DFT results

formula & space group & case & functional & remark & result & measured \\
\hline
Ta2S5 & Pmmn & - & HSE06@PBE & - & computed smallest direct gap 2.066 eV & - \\
ordered Sc0.75Al0.25N & C2/m, no. 12 & under biaxial strain of -2.4% in the (001) plane, other dimensions fixed & PET-OMat-S (machine-learned potential) & without LO-TO splitting & highest zone-center phonon 693 cm⁻¹ & - \\
L12 LuAl3 & Pm-3m, no. 221 & under biaxial strain of +2% in the (001) plane, other dimensions fixed & DFT-PBEsol & - & density of states within about 0.2 eV of the Fermi level 0.364 states/eV per atom; energy relative to the unstrained cell 8.616 meV/atom; mean in-plane stress, positive in tension 3.800 GPa & - \\
ZnSc2GeO6 & P-6m2 & - & DFT (r2SCAN) & - & electron effective mass 0.55 electron masses & - \\
ordered Li2Zr0.5Ti0.5SiO5 & P4mm, no. 99 & biaxial ε_∥ = -2.4%, (001) plane & DFT-PBEsol & - & computed band gap 3.42 eV & - \\
TaNbO5 & Pm, no. 6 & biaxial ε_∥ = +2.4%, (001) plane & DFT (r2SCAN) & without LO-TO splitting & highest zone-center phonon 830 cm⁻¹ & - \\
VPdGe & P4/nmm, no. 129 & - & PET-MAD-S 1.6 (machine-learned potential) & - & elastic constant C11 194.1 GPa; elastic constant C12 157.5 GPa; elastic constant C13 95.87 GPa; elastic constant C33 313.1 GPa; elastic constant C44 -1.09 GPa & - \\
TaInPCl & - & ultrathin sheet & rSCAN & - & work function 4.39 eV & - \\
Cd2Sn2S3Se & Cm & at 6 GPa & DFT-PBEsol & - & longest distance from Cd to its first shell of neighbours 2.746 Å; change in volume -7.540 % & - \\
FeCo3PdNi3 & P-4m2 & -2.4% uniaxial strain along [001] & PW91 & - & magnetic moment 1.21 μB per atom & - \\
naumannite (silver(I) selenide) & - & - & DFT (r2SCAN) & - & longest distance from Ag to its first shell of neighbours 3.525 Å & - \\
4H diamond (carbon) & P6_3/mmc, no. 194 & - & MS2 & doubtful: it includes the strain energy of another functional's geometry & energy relative to the diamond structure 10.71 meV/atom & - \\
RuNi3GeSi3 & Pm, no. 6 & - & DFT-PBE & - & volume 13.0 Å³ per atom & - \\
Ti3Pt2CuAl6 & Imm2 & +3% biaxial strain in the (010) plane & DFT (LDA) & - & volume 15.0 Å³ per atom & - \\
RuCoAl2 & Fm-3m & -2.4% uniaxial strain along [111] & DFT-PBE & - & volume 12.5 Å³ per atom & - \\
cubic perovskite barium plumbate & - & - & vdW-DF & doubtful & density of states within about 0.2 eV of the Fermi level 0.228 states/eV per atom & - \\
Cu (copper) & - & - & revTPSS & - & density of states within about 0.2 eV of the Fermi level 0.292 states/eV per atom; mean Fermi velocity 11.06 10⁵ m/s; shear modulus (Hill average) 66.90 GPa; Young's modulus (Hill average) 178.3 GPa; elastic constant C11 221.9 GPa; elastic constant C12 155.8 GPa & shear modulus = 44 GPa (approximate value), Young's modulus = 117 GPa (bulk material), C11 = 170 GPa (single crystal, 300 K, ultrasonic pulse-echo), C12 = 122.1 GPa (single crystal, 298 K) \\
rock-salt zirconium mononitride & Fm-3m, no. 225 & - & LAK & - & volume 12.4 Å³ per atom & volume = 11.99 Å³/atom (diffraction) \\
CsRe2P2 & I4/mmm & - & DFT (LDA) & - & lowest optical phonon at the zone centre (negative if imaginary) 66.99 cm⁻¹ & - \\
Ba3Al2Si2 & Immm & +3% biaxial strain in the (100) plane & DFT-PBEsol & - & density of states within about 0.2 eV of the Fermi level 0.516 states/eV per atom; energy relative to the unstrained cell 13.02 meV/atom; mean in-plane stress, positive in tension 2.172 GPa & - \\
BaSrTi2O6 & Fm-3m & +1.5% biaxial strain in the (001) plane & rigid-ion Morse (force field) & - & volume 12.6 Å³ per atom & - \\
ordered Mg0.25Zn0.75O & P3m1, no. 156 & biaxial ε_∥ = -0.5%, (0001) plane & DFT-PBE & - & lowest optical phonon at the zone centre (negative if imaginary) 73.44 cm⁻¹ & - \\
NbTi3Si8 & Pmm2, no. 25 & +2% axial strain along [100] at fixed cross-section & DFT-PBEsol & - & computed band gap 0.00 eV & - \\
Mn2Fe3PdNi4 & P4mm, no. 99 & - & SevenNet-0 (machine-learned potential) & - & elastic constant C44 76.63 GPa; Poisson's ratio (Hill average) 0.315; longitudinal speed of sound in a polycrystal 4.943 km/s; transverse speed of sound in a polycrystal 2.567 km/s; elastic Debye temperature 373.6 K & - \\